First-principles data

Q: What does GGA-PBEsol give for Hf<sub>2</sub>Ru in P4/mmm (using the Ta<sub>2</sub>Ru cell parameters)?
A: The density of states within about 0.2 eV of the Fermi level is 0.716 states/eV per atom.

Q: What does SevenNet-l3i5 (machine-learned potential) give for BaF<sub>6</sub>W in Fm-3m (+1% uniaxial strain parallel to [001])?
A: The energy relative to the unstrained cell is 0.794 meV/atom and the uniaxial stress, positive in tension is 0.974 GPa.

Task: estimate the BEEF-vdW result for AlGaO<sub>6</sub>W in P-31c.
Answer: elastic constant C13 98.56 GPa, elastic constant C33 256.6 GPa, elastic constant C44 70.00 GPa, Poisson's ratio (Hill average) 0.291, longitudinal speed of sound in a polycrystal 6.592 km/s and transverse speed of sound in a polycrystal 3.581 km/s

Q: What does GGA-PBEsol give for Be2Sn2PAs3 in C2 (+3% biaxial strain in the (001) plane, other dimensions held)?
A: The energy relative to the unstrained cell is 18.75 meV/atom and the mean in-plane stress, positive in tension is 4.422 GPa.

Task: estimate the r²SCAN50 result for orthorhombic cadmium diphosphide (-1.5% uniaxial strain parallel to [010]).
Answer: computed smallest direct gap 4.650 eV
In the lab, unstrained CdP2 (P43212) shows a band gap of 2.02 eV (single crystal, 293 K).

Task: estimate the PET-OMAD-S (machine-learned potential) result for TaNbCu3Al3 in P4mm (+3% biaxial strain in the (001) plane, other dimensions held) (remark: without LO-TO splitting).
Answer: top optical phonon 303 cm-1

Task: estimate the PBEsol+D3(BJ) result for NaAgN2O6 in R-3.
Answer: mean electron mass 2.31 m_e

Q: What does DFT-LDA give for LiNOZr in P-6m2?
A: The bulk modulus is 177 GPa.

Q: What does GGA-PBEsol give for SiTa in Pnma (-1% uniaxial strain parallel to [001])?
A: The density of states within about 0.2 eV of the Fermi level is 0.532 states/eV per atom, the energy relative to the unstrained cell is 1.706 meV/atom and the uniaxial stress, positive in tension is -3.601 GPa.

Q: What does GGA-PBEsol give for Ag<sub>4</sub>CaMg<sub>2</sub> in I4/mmm?
A: The energy of formation is -0.25 eV/atom.

Task: estimate the rev-vdW-DF2 result for magnesium acetylide in P4<sub>2</sub>/mnm.
Answer: volume 12.7 Å³/atom

Task: estimate the r²SCAN result for CuInPt<sub>2</sub> in Cmmm.
Answer: volume 15.5 Å³/atom